- MnIrTe4 (space group P2/m, no. 10): DFT (LDA) (remark: doubtful: it includes the strain energy of another functional's geometry) E_f -0.13 eV atom⁻¹
- strontium tetrasulfide (SrS4) (space group C2/c, no. 15): DFT-PBEsol (remark: without LO-TO splitting) highest phonon wavenumber at q = 0 (without LO–TO splitting) 533 cm-1
- TiCu3LiTe4 (space group P-43m, no. 215), +4.5% biaxial strain in the (111) plane: rev-vdW-DF2 strain-induced change in total energy 17.10 meV per atom, average in-plane stress (σ_xx + σ_yy)/2 (tensile > 0) 2.467 GPa
- Zn4MgSe2Te3 (space group I-4m2, no. 119): DFT-PBEsol V/N 26.4 A^3/atom
- Pb4CGe3 (space group P-4m2, no. 115), +3% biaxial strain in the (001) plane: DFT-r2SCAN (remark: without LO-TO splitting) highest phonon wavenumber at q = 0 (without LO–TO splitting) 354 cm-1
- 8H-zinc sulphide (space group P6_3mc, no. 186), at 12 GPa: optB86b-vdW calculated band-gap energy 2.65 eV; vs observed: ZnS (8H, P63mc) at ambient pressure: band gap 3.83 eV
- TiHfN2O (space group I4mm, no. 107): SevenNet-0 (machine-learned potential) bulk elastic modulus 136 GPa
- GaCuTa4 (space group I422, no. 97): DFT-PBEsol electron-phonon resistivity at 300 K 56.6 uOhm cm
- Al3GaN2As2 (space group P3m1, no. 156): DFT-HSE06 mean density of states in a window of roughly ±0.2 eV centred on E_F 0.082 states/eV per atom
- B2 TiRu: DFT-r2SCAN mean density of states in a window of roughly ±0.4 eV centred on E_F 0.246 states/eV per atom
- zinc-blende gallium antimonide (space group F-43m, no. 216): DFT (LDA) (remark: doubtful: the gap is so narrow that the bands may be crossed or inverted) calculated direct band gap 0.144 eV; vs observed: band gap 0.68 eV (300 K)
- AlIn5P6 (space group R3, no. 146): DFT-r2SCAN (remark: without LO-TO splitting) highest phonon wavenumber at q = 0 (without LO–TO splitting) 399 cm-1
- diamond (carbon), -1.2% uniaxial strain along [111]: DFT-PBEsol (remark: without LO-TO splitting) highest phonon wavenumber at q = 0 (without LO–TO splitting) 1342 cm-1; vs observed: unstrained C (diamond, Fd-3m): highest zone-centre phonon 1332 cm⁻¹ (single crystal, Raman)
- AgY (space group Cmcm, no. 63): DFT-HSE06 E_f -0.31 eV atom⁻¹; vs observed: AgY (Pm-3m): formation enthalpy -53.6 kJ/mol
- PdV2BaO8 (space group P-3, no. 147), -2% biaxial strain in the (11-20) plane: DD-RSH-CAM calculated band-gap energy 4.38 eV
- ZnCu2SiS2Se2 (space group Fmm2, no. 42): DFT (LDA) calculated band-gap energy 0.80 eV